With PET-MAD-S 1.6 (machine-learned potential), we obtain for anatase titanium dioxide (space group I4_1/amd) (+1% uniaxial strain along [110]) a mean lattice thermal conductivity at 300 K of 7.961 W/(m K), a lattice thermal conductivity across the c axis at 300 K of 9.631 W/(m K), a lattice thermal conductivity along the c axis at 300 K of 4.621 W/(m K) and a mean lattice thermal conductivity at 300 K with a single isotope of each element of 7.982 W/(m K). Experiment gives TiO2 (I41/amd) a thermal conductivity of 13.9 W/(m K) (film, 345 nm, in the basal plane, 295 K, beam-offset time-domain thermoreflectance) and a thermal conductivity of 4.3 W/(m K) (film, 345 nm, along c, 295 K, time-domain thermoreflectance). Experiment gives TiO2 (anatase, I41/amd) a thermal conductivity of 5.7 W/(m K) (300 nm polycrystalline sputtered film, through-thickness, electrical conductivity below 3 S/m, pulsed light heating thermoreflectance).
With optB88-vdW, we obtain for orthorhombic Zn2PbO4 (space group Cmmm) an energy of formation of -1.33 eV/atom.
Calculations on MnCo4Ga3 (space group R-3m) with r2SCAN meta-GGA (remark: without LO-TO splitting) yield a top optical phonon of 276 cm-1.
With GW (G₀W₀@r2SCAN), we obtain for orthorhombic MgHg2Se3 (space group Cmc2_1) a calculated band gap of 1.06 eV.
With SCAN+rVV10, we obtain for cubic BaMg3Te4 (space group Pm-3m) (remark: doubtful: the cell and its end members may not have kept one structure) an energy of mixing from BaTe and MgTe in the Fm-3m structure of 247.1 meV/atom.
With r2SCAN meta-GGA, we obtain for 15R-zinc sulfide (-4.5% uniaxial strain along [1-100]) (remark: without LO-TO splitting) a top optical phonon of 347 cm-1. Measurements on unstrained ZnS (F-43m) find a highest zone-centre phonon of 276.9 cm⁻¹ (inelastic neutron scattering at room temperature).
Calculations on rhombohedral CuSnPTe (space group R3m) with MS-PBEl yield a volume of 25.8 Å³/atom.
Calculations on hexagonal Co3Si (space group P6_3/mmc) with GFN1-xTB (tight binding) yield a lowest optical phonon at the zone centre (negative if imaginary) of 104.4 cm⁻¹.
Calculations on rhombohedral Hg3S2Se (space group R3m) with DFT (PBEsol) (remark: without LO-TO splitting) yield a top optical phonon of 269 cm-1.
Calculations on tetragonal Ni5Ag (space group P4/mmm) with EAM (force field) yield an elastic constant C44 of 69.04 GPa, a Poisson's ratio (Hill average) of 0.324, a longitudinal speed of sound in a polycrystal of 4.705 km/s, a transverse speed of sound in a polycrystal of 2.403 km/s and an elastic Debye temperature of 348.9 K.
With RPA@r2SCAN, we obtain for tetragonal WRuCo2 (space group P4/mmm) (remark: doubtful: it includes the strain energy of another functional's geometry) an energy of formation of 0.07 eV/atom.
Calculations on tetragonal Mg2ScAg (space group P4mm) with PET-OMat-S (machine-learned potential) yield an elastic constant C44 of 40.30 GPa, a Poisson's ratio (Hill average) of 0.290, a longitudinal speed of sound in a polycrystal of 4.648 km/s, a transverse speed of sound in a polycrystal of 2.527 km/s and an elastic Debye temperature of 303.4 K.